magnesium aluminate spinel (space group Fd-3m, cubic) / optB88-vdW / calculated minimum direct band gap 5.38 eV
CoF2 (space group P42/mnm) / r2SCAN0 / calculated minimum direct band gap 6.51 eV
In₃CuK₂Se₆ (space group C2/c, monoclinic) / optB86b-vdW / calculated minimum direct band gap 0.68 eV
Ba5Nb4O15 (space group P-3m1) / HSEsol / calculated minimum direct band gap 4.25 eV [observed: smallest direct gap = 3.9 eV (powder, diffuse reflectance)]
antimony pentoxide (space group C2/c, monoclinic) / HSE06+D3 / calculated minimum direct band gap 2.66 eV
bismuth telluroiodide (space group P3m1, trigonal) / HSE06+D3 / calculated minimum direct band gap 1.56 eV [observed: BiTeI (P-3m1): band gap = 0.38 eV]
zircon-type ScPO4 (space group I41/amd) / optB86b-vdW / calculated minimum direct band gap 4.89 eV
calcite-type gallium borate (space group R-3c, rhombohedral), r2SCAN-optimized structure / mTASK / calculated minimum direct band gap 6.27 eV
perovskite terbium manganite / rVV10 (remark: 4f levels left out) / calculated minimum direct band gap 0.71 eV [observed: smallest direct gap = 1.7 eV (single crystal, 295 K, ellipsometry)]
Tl2Ba2CaCu2O8 (space group I4/mmm) / DFT-HSE06 / calculated minimum direct band gap 1.80 eV
perovskite neodymium scandate, r2SCAN-optimized structure / DD-RSH-CAM (remark: 4f levels left out) / calculated minimum direct band gap 7.49 eV [observed: NdScO3 (Pnma): band gap = 5.52 eV (film, ellipsometry)]
inverse spinel cobalt gallate (space group Imma, orthorhombic), based on the r²SCAN + U crystal structure / r2SCAN0 / calculated minimum direct band gap 3.84 eV